Calculated properties

[WC] rhombohedral Cs5AgAs2 (space group R-3m): electron band mass = 0.20 m0
[vdW-DF2] orthorhombic magnesium gallate (space group Cmce): computed energy gap = 1.34 eV
[rVV10] monoclinic C2H8ZnN2O4Te2 (space group P2_1/c), under an applied pressure of 8 GPa: computed minimum direct band gap = 2.001 eV
[r²SCAN+SOC] tetragonal TaNb2Mo13 (space group P4/mmm) (remark: doubtful): N(E) within ~0.4 eV of E_F = 0.448 states/eV per atom
[PBEsol] rhombohedral Rh3Al3Si (space group R-3m): single-crystal elastic constant C33 = 305.4 GPa, single-crystal elastic constant C44 = 59.59 GPa, ν_H = 0.335, v_L (polycrystal) = 6.319 km s⁻¹, transverse sound velocity v_t of the polycrystalline aggregate = 3.150 km s⁻¹, Debye temperature from elastic constants = 433.0 K
[PET-OMat-S (machine-learned potential)] orthorhombic Ba3Ge2Si2 (space group Immm), under an applied pressure of 6 GPa: V/N = 26.5 Å3/atom
[PBEsol] trigonal Ga2Al4AsBi5 (space group P3m1), (11-20)-plane biaxial strain: +1%: computed energy gap = 0.00 eV
[vdW-DF-C09] AlB2-type tantalum diboride (space group P6/mmm): V/N = 9.1 Å3/atom; vs lab value: volume = 8.98 Å³/atom (diffraction)
[PBEsol] cubic PtPdSi (space group F-43m): formation enthalpy = -0.73 eV/atom
[r2SCAN] Pb4SSe2Te (space group F222) (remark: doubtful): extinction coefficient κ (λ = 589 nm) = 1.960
[WC] Hg2Mg3S4Se (space group R3m), +3% shear strain between [11-20] and [0001]: m_h* (harmonic average over directions) = 0.276 m0, strain energy per atom = 0.813 meV atom⁻¹, shear stress τ = 0.351 GPa
[PBEsol+DMFT] orthorhombic ZrCrSi4C6 (space group Pmm2), uniaxial strain ε = -3% along [001]: computed energy gap = 0.00 eV
[rVV10] monoclinic C2H6Hg (space group P2_1/c): electron band mass = 0.89 m0
[PET-MAD-S 1.6 (machine-learned potential)] orthorhombic AgAu4PdSn2 (space group Pmm2): bulk elastic modulus = 103 GPa
[HSE06+D3] AuS2Cl (space group C2221), -0.5% uniaxial strain along [100]: distance from Au to its farthest first-shell neighbor = 2.462 angstrom, average transverse strain = 0.183 %
[PET-MAD-S 1.6 (machine-learned potential)] orthorhombic TaRu4Al3 (space group Cmmm): bulk elastic modulus = 204 GPa